orthorhombic GeSiO4 [Cmmm, no. 65] ([001]–[100] shear strain: +1.12%) was studied in DFT-HSE06, where its calculated smallest direct gap equals 5.122 eV.
Within PBE0@PBE, rhombohedral SnZn2SiO6 [R3, no. 146] is found to have a calculated smallest direct gap of 5.081 eV.
rock-salt ZnO [Fm-3m] was studied in DFT-PBE, where its calculated smallest direct gap equals 1.917 eV. In the lab, ZnO (P63mc) shows a band gap of 3.37 eV (powder, 10 K, photoluminescence).
hexagonal AlNa2BC2 [P-6m2, no. 187] (P = 4 GPa) was studied in LAK (remark: doubtful: the gap is so narrow that the bands may be crossed or inverted), where its calculated smallest direct gap equals 0.886 eV.
monoclinic tantalum niobium vanadium oxide TaNbV2O10 [Pm, no. 6] (P = 5 GPa) was studied in HSE03, where its calculated smallest direct gap equals 2.872 eV.
rhombohedral Nb2Li16N8O [R-3, no. 148] was studied in DFT-PBE, where its calculated smallest direct gap equals 3.539 eV.
orthorhombic tungsten molybdenum sulfide WMo3S8 [Pmm2, no. 25] ([100]–[010] shear strain: +5.4%) was studied in PBE+D3(BJ), where its calculated smallest direct gap equals 1.439 eV.
Within optB88-vdW, a two-dimensional structure of lead selenide PbSe is found to have a calculated smallest direct gap of 2.070 eV.
Within HSE06+D4, CuAlSSe [R3m] (-2.25% biaxial strain in the (11-20) plane) (remark: doubtful: the step to a band edge, which was taken from another method's bands, may not hold here) is found to have a calculated smallest direct gap of 1.089 eV.
tetragonal calcium zinc oxide CaZn3O4 [I-42m, no. 121] (under uniaxial strain of +1% in the [100] direction, other dimensions fixed) was studied in DFT-PBEsol, where its calculated smallest direct gap equals 1.422 eV.
cubic PtSTe [F-43m, no. 216] was studied in DFT-HSE06, where its calculated smallest direct gap equals 1.389 eV.
Within DFT-r2SCAN, rhombohedral B2PSb [R3m, no. 160] is found to have a calculated smallest direct gap of 1.688 eV.
monoclinic potassium bismuth titanium oxide KBiTi2O6 [C2/m, no. 12] (cell parameters taken from KBiZr2O6) was studied in DFT-PBE, where its calculated smallest direct gap equals 2.706 eV. In the lab, unstrained K0.5Bi0.5TiO3 (alloy, P4mm) shows an optical gap of 3.01 eV (ceramic, direct-gap Tauc plot, UV-visible Tauc plot).
Within PBE0@PBE, rhombohedral yttrium oxide Y2O3 [R-3c, no. 167] (under biaxial strain of -2.4% in the (11-20) plane) is found to have a calculated smallest direct gap of 6.875 eV. Experiment gives unstrained Y2O3 (bixbyite, Ia-3) a band gap of 5.5 eV.
Within rVV10, cuprite (Cu2O) is found to have a calculated smallest direct gap of 0.502 eV. In the lab, it shows a band gap of 2.1 eV (cuprite).
Within GLLB-SC, LiCuIn2Se4 [I-4] (-2.4% biaxial strain in the (001) plane) is found to have a calculated smallest direct gap of 1.343 eV. As measured, unstrained LiCuIn2Se4 (alloy, I-42d) has a band gap of 1.5 eV.
Within HSE06@PBE, CdZnSn2O6 [R3] is found to have a calculated smallest direct gap of 2.725 eV.
tetragonal scandium aluminum nitride ScAlN2 [P4/mmm, no. 123] (under biaxial strain of +1.6% in the (110) plane) was studied in HSE03, where its calculated smallest direct gap equals 1.620 eV.
scheelite WSrO4 was studied in optB88-vdW, where its calculated smallest direct gap equals 4.419 eV.
trigonal Al2PAs [P3m1, no. 156] was studied in GW (G0W0@PBE), where its calculated smallest direct gap equals 2.584 eV.
orthorhombic lead bismuth tantalum oxide Pb2BiTaO6 [Amm2, no. 38] (under biaxial strain of +1.6% in the (001) plane) was studied in HSE06@PBE, where its calculated smallest direct gap equals 2.997 eV.
Within DFT-PBE, tetragonal hafnium zirconium oxide HfZrO4 [P-4m2, no. 115] (under biaxial strain of +2% in the (001) plane, other dimensions fixed) is found to have a calculated smallest direct gap of 4.042 eV.
Within HSE06@PBE, trigonal Hf3S4Se2 [P-3m1, no. 164] is found to have a calculated smallest direct gap of 1.897 eV.
monoclinic zirconium chloride ZrCl4 [P2/c, no. 13] was studied in DFT (LDA), where its calculated smallest direct gap equals 3.457 eV.